Within PET-OMat-S (machine-learned potential), cristobalite-type BAsO4 (+1.5% biaxial strain in the (110) plane) is found to have a strain energy of 2.029 meV/atom and a mean biaxial stress (tension positive) of 1.785 GPa.

Within DFT (PBEsol), ZrTiO4 (C2/m) (+1.6% uniaxial strain along [010]) is found to have a lattice constant a of 12.63 angstrom, a b lattice parameter of 3.929 angstrom, a cell parameter along the c axis of 6.751 angstrom, a mass per unit volume of 4.206 g/cm³, an average nearest-neighbor distance of 1.912 angstrom and a d_min(O–first shell) of 1.758 angstrom. Experimentally, unstrained ZrTiO4 (orthorhombic, Pbcn) has a density of 5.15 g/cm³ (theoretical density from unit cell).

Within HSE06@PBE, AgLiTa2O6 (R3, rhombohedral) is found to have a calculated smallest valence-to-conduction band gap at the same k-point of 4.184 eV.

Within AM05, MnSO4 (Cmcm, orthorhombic) (spins alternating (001) planes) is found to have a maximum spin magnetic moment on a single atom of 4.526 Bohr magnetons and an energy relative to the FM-initialized state of -23.26 meV per Mn atom. As measured, MnSO4 (Cmcm) has an ordered moment of 4.8 μB (for Mn, 4.2 K, neutron powder diffraction).

SnSb (P4/mmm) (+0.75% uniaxial strain along [110]) was studied in WC (remark: doubtful), where its mean carrier speed at the Fermi energy equals 11.71 10⁵ m/s.

ZnO (P42/mmc) was studied in DFT (PBEsol) (remark: without LO-TO splitting), where its highest Γ-point phonon frequency equals 615 cm⁻¹. Measurements on ZnO (P63mc) find a highest zone-centre phonon of 551.7 cm⁻¹ (single crystal, 10 K, inelastic neutron scattering).

Within DFT-LDA, Sn5S4Se (Immm) (+1% biaxial strain in the (001) plane) is found to have a mean atomic volume of 23.9 Å^3/atom.

ordered MoSe1.25Te0.75 (Pm, monoclinic) (-1.5% biaxial strain in the (001) plane) was studied in PBE+D3(BJ) (remark: doubtful), where its static dielectric constant ε0 equals 16.7.